Computed values

silver zinc chloride Ag2ZnCl4 in Fd-3m, #227 by PBEsol, quasi-harmonic to first order → average linear thermal expansion coefficient at 300 K (PBEsol) 13.6 10⁻⁶/K, linear thermal expansivity α averaged from 300 K to 1000 K using the PBEsol functional 14.3 10⁻⁶/K, PBEsol Grüneisen parameter γ at 300 K 1.12
ZrIrSn intermetallic in P-62m, #189, (10-10) surface by r2SCAN meta-GGA → work function φ 4.0 eV
CrGa4 intermetallic in Im-3m, #229 by r2SCAN meta-GGA → ΔHf -0.1 eV per atom
Ru4SiP in P4mm, #99 by r2SCAN meta-GGA → calculated band-gap energy 0.0 eV
CsLiWO4 in I-4 by DD-r²SCANH with spin-orbit coupling → bandgap difference (lowest direct − fundamental, DD-r2SCANH) 0.00 eV
Ga2O3 in P-3m1 by HSE06 hybrid DFT → calculated band-gap energy 4.1 eV [experiment: Ga2O3 (β, monoclinic): band gap 4.6 eV (direct, approximate)]
ordered Ga0.25Al0.75Sb in P-43m, #215 by r²SCAN+D4 → net magnetization 0.0 μB per atom
PbSb2O6-type SrSb2O6 in P-31m, #162 by r2SCAN meta-GGA → density ρ 5.42 g/cm³, formation energy with respect to competing phases -104 meV/atom, cohesive energy 4.74 eV per atom
Ruddlesden-Popper Sr2SnO4 in I4/mmm by r2SCAN meta-GGA → calculated band-gap energy 3.6 eV [experiment: Sr2SnO4 (Cmce): optical gap 4.6 eV (roughly, at an unstated temperature, by optical absorption)]
tantalum manganese iron silicide TaMnFeSi in F-43m, #216 by TASK → calculated Eg,dir^TASK − Eg,fund^TASK 0.19 eV
Be15GeS16 in I-43m, #217 by r2SCAN meta-GGA → calculated band-gap energy 1.4 eV
InOF in Fddd, #70, (001) surface by r2SCAN meta-GGA → γ_surf 1.1 J m⁻²
9-µm-thick wurtzite BN drift layer doped at 2×10¹⁵ cm⁻³ by VASP (mBJ) → VBR 5340 V, peak breakdown field 6.17 MV/cm, electron drift speed at breakdown 1.29 10⁷ cm/s
silver copper iodide AgCuI2 in P3m1, #156 by r²SCAN+D4 → ΔHf -0.2 eV per atom
Si: the Si(001) surface with 3 Al and 1 O added, structure a3e9b5 by our DFT code (PBEsol) → total energy change from the initial state -0.57 eV
Y2SbTe in P4/mmm, #123, (001) surface by r2SCAN meta-GGA → γ_surf 0.5 J m⁻²